Task: estimate the PET-OMAD-S (machine-learned potential) result for Ga2AlSb3 (Cm).
Answer: cell volume per atom 28.7 Å3/atom

Q: What does rSCAN give for 4H-germanium (P6_3/mmc)?
A: The cell volume per atom is 22.8 Å3/atom.
In the lab, Ge (Fd-3m) shows a volume of 22.64 Å³/atom (298 K, diffraction).

Task: estimate the r²SCAN result for Y4In3Cu (Im-3m).
Answer: cell volume per atom 25.4 Å3/atom

Task: estimate the MACE-MPA-0 (machine-learned potential) result for Hg2ZnS2Se (P3m1).
Answer: cell volume per atom 26.0 Å3/atom

Task: estimate the GGA-PBEsol result for SnPb2HgSeTe3 (Pm).
Answer: cell volume per atom 30.9 Å3/atom

Q: What does r²SCAN give for Sr3ZrHfTiO9 (Amm2)?
A: The cell volume per atom is 13.4 Å3/atom.

Q: What does MACE-MPA-0+D3(BJ) (machine-learned potential) give for ferroelectric lithium metatantalate?
A: The cell volume per atom is 10.6 Å3/atom.
Experimentally, LiTaO3 (R3c) has a volume of 10.56 Å³/atom (diffraction).

Task: estimate the GGA-PBE result for YTiSi (P4/nmm).
Answer: cell volume per atom 20.6 Å3/atom

Q: What does GGA-PBE give for RhPtO4 (Pmmm)?
A: The cell volume per atom is 11.0 Å3/atom.

Task: estimate the MACE-MPA-0 (machine-learned potential) result for ZnCd (C2/m).
Answer: cell volume per atom 19.7 Å3/atom

Task: estimate the GGA-PBEsol result for LiAg2 (P-3m1).
Answer: cell volume per atom 16.0 Å3/atom

Q: What does GGA-PBE give for TaZr3Si4 (Pm)?
A: The cell volume per atom is 17.2 Å3/atom.